When WSTe (space group P6̄m2) (+1.2% uniaxial strain along [11-20]) is calculated with LDA (remark: doubtful: it includes the strain energy of another functional's geometry), the energy relative to the unstrained cell is 2.846 meV/atom.
We ran LDA on manganese sulfide (space group I4̄m2) and found that its net magnetic moment is 0.0 μB/atom.
We ran PBE on InGaSc2N4 (space group P3m1) (on the lattice of InGaAl2N4) and found that its calculated band gap is 1.8 eV.
We ran LAK on ordered Sn₀.₂₅Ge₀.₇₅S (space group Pm) and found that its mean electron effective mass is 0.27 m_e.
When GdGa₂AlO₆ (space group Cm) is calculated with PBEsol, the mean electron effective mass is 0.34 m_e.
We ran rev-vdW-DF2 on GeSn3O4 (space group Cm) and found that its mean distance from the Ge site to its 4 nearest neighbours is 2.205 Å.
When MoSSe (space group P-3m1) is calculated with vdW-DF-cx, the calculated band gap is 0.7 eV. Measurements on MoSSe (P3m1) find an optical gap of 1.68 eV (film, 1 layer, photoluminescence).
We ran PBEsol on tetragonal zirconium oxysulfide (-3% uniaxial strain along [110], other dimensions held) and found that its calculated smallest direct gap is 0.418 eV.
When TaNiSi (space group F-43m) is calculated with r²SCAN, the density of states within about 0.2 eV of the Fermi level is 0.680 states/eV per atom and the mean Fermi velocity is 4.023 10⁵ m/s.
When Ti₃SiO₈ (space group Cmmm) is calculated with MACE-MPA-0 (machine-learned potential), the volume is 10 Å³/atom.
When MnCoPb (space group F4̄3m) is calculated with LDA, the density of states within about 0.2 eV of the Fermi level is 1.009 states/eV per atom, the mean Fermi velocity is 2.566 10⁵ m/s, the spin polarisation near the Fermi level is -55.39 % and the largest spin moment on one atom is 3.172 μB.
When TiNb₂CN₂ (space group P3m1) is calculated with PET-OMAD-S (machine-learned potential), the volume is 10 Å³/atom.
We ran PBE on ZrSiO (space group P4/nmm) and found that its elastic constant C33 is 403.4 GPa, its elastic constant C44 is 94.83 GPa, its Poisson's ratio (Hill average) is 0.234, its longitudinal speed of sound in a polycrystal is 7.584 km/s, its transverse speed of sound in a polycrystal is 4.466 km/s and its elastic Debye temperature is 620.4 K.
We ran LDA on InAlO₃ (space group R3m) (-0.8% uniaxial strain along [0001]) and found that its calculated band gap is 2.3 eV.
We ran r²SCAN on titanium orthosilicate (space group Cmmm) (on the lattice of SnSiO4) and found that its hole mass (harmonic mean over directions) is 1.688 m_e.
We ran PET-OMAD-S (machine-learned potential) on ordered CuAl₀.₅Ga₀.₅S₂ (space group I4̄) and found that its volume is 18 Å³/atom.